Computed values

Calculations on Ti3O (space group Cmmm) with MACE-MPA-0 (machine-learned potential) (remark: without LO-TO splitting) yield a highest-frequency Γ mode without LO–TO splitting of 375 1/cm.
Experimentally, Se1 Zn1 (F-43m) has a volume of 22.76 Å³/atom (diffraction). With r2SCAN meta-GGA, we obtain for Se1 Zn1 (space group No. 180) an atomic volume of 21 A^3/atom.
With DFT-LDA, we obtain for Nb6PdPt (space group Pm-3) a calculated band gap of 0.0 eV.
Calculations on Rh4Ni (space group Immm) with rVV10 (remark: doubtful: it includes the strain energy of another functional's geometry) yield a ΔH_f of 0.1 eV atom⁻¹.
With SOGGA11-X, we obtain for Al2 Ga1 P3 (space group No. 119) (uniaxially strained by -1.2% along [001]) (remark: doubtful: the pseudopotential, basis or grid may have caused an error) a calculated band gap of 4.0 eV.
Calculations on Mg1 O3 Zn2 (space group No. 139) (ε_biax = +1.6% in the (001) plane) with PET-MAD-S 1.6 (machine-learned potential) yield an E_strain of 3.889 meV atom⁻¹ and a mean biaxial stress (tension positive) of 3.898 GPa.
Calculations on Cl6 Na2 Sn1 Sr1 (space group No. 146) with B3LYP+SOC (remark: without LO-TO splitting) yield a highest-frequency Γ mode without LO–TO splitting of 214 1/cm.
Calculations on ordered Cs₀.₂₅K₀.₇₅H (space group No. 139) with r²SCAN+D3(BJ) yield a lowest ω_opt(Γ) (< 0 if imaginary) of 53.05 1/cm, an average ε_∞ of 2.696, a static refractive index n(0) averaged over directions of 1.642 and a birefringence (n_e − n_o) of -0.009.
Calculations on Al2 Cd1 Cl8 Zn1 (space group No. 1) with r²SCAN+D3(BJ) yield a ρ of 2.725 g cm⁻³, an average distance from each atom to its closest neighbor of 2.195 angstrom, a unit-cell parameter a of 6.404 angstrom, a lattice constant b of 6.416 angstrom, a cell length c of 9.079 angstrom and an average distance between Cd and its 4 nearest neighbours of 2.660 angstrom.
With rSCAN, we obtain for Co1 H6 Pt1 (space group No. 148) a magnetic moment of 0.1 Bohr magnetons per atom.
With DFT (PBEsol), we obtain for K1 S1 Se1 Y1 (space group No. 12) (remark: doubtful: it relaxed to a cell whose proportions differ from the given one's by over 8%) an ε(0) of 13.
As measured, Au3Cu (phase not stated) has a formation enthalpy of -16.1 kJ/mol (298 K). With DFT-LDA, we obtain for Au3Cu (space group Pmm2) (remark: doubtful: it includes the strain energy of another functional's geometry) a ΔH_f of 0.0 eV atom⁻¹.
Calculations on Ag4Zn2Ga (space group Cmmm) with r2SCAN meta-GGA (remark: doubtful: the k-mesh, or the interpolation on it, may be too coarse) yield a unit-cell parameter a of 7.168 angstrom, a lattice constant b of 8.138 angstrom and a cell length c of 4.082 angstrom.
With DFT (PBEsol), we obtain for Cu3 Li1 (space group No. 221) ([110]–[001] shear strain: +2.4%) (remark: without LO-TO splitting) a highest-frequency Γ mode without LO–TO splitting of 447 1/cm.
With DFT (PBEsol), we obtain for N1 Nb1 (space group No. 221) (remark: without LO-TO splitting) a highest-frequency Γ mode without LO–TO splitting of 528 1/cm.
Calculations on TaNbBi2 (space group Pmm2) (+2% biaxial strain in the (010) plane, other dimensions held) with rev-vdW-DF2 yield an E_strain of 12.35 meV atom⁻¹ and a mean biaxial stress (tension positive) of 3.953 GPa.
With DFT-LDA, we obtain for Br6 Ca2 Pb1 (space group No. 12) a calculated min. direct gap of 3.271 eV.
Calculations on Ge2 Pd1 Sr1 Zn1 (space group No. 119) with DFT (PBEsol) yield a ΔH_f of -0.6 eV atom⁻¹.
Calculations on Tl2Pb2S3 (space group C2/m) (+2% biaxial strain in the (001) plane) with rVV10 yield a lowest ω_opt(Γ) (< 0 if imaginary) of 33.77 1/cm.
Calculations on ThCr2Si2-type BaRu₂As₂ (space group No. 139) with r2SCAN meta-GGA yield an atomic volume of 21 A^3/atom.
Calculations on Al1 Au1 Pd2 (space group No. 123) with HSE06 hybrid DFT yield an atomic volume of 15 A^3/atom.
Calculations on Cs1 I6 K1 La1 Rb1 (space group No. 146) with HSE06 hybrid DFT yield an atomic volume of 56 A^3/atom.
Calculations on KNaCd2BiAs (space group Imm2) with r2SCAN meta-GGA yield an average distance between As and its 4 nearest neighbours of 2.807 angstrom.
With DFT (PBEsol), we obtain for ordered Cd₀.₂₅Zn₀.₇₅O (space group No. 160) (ε_biax = -1.6% in the (11-20) plane) an E_strain of 3.693 meV atom⁻¹ and a mean biaxial stress (tension positive) of -2.822 GPa.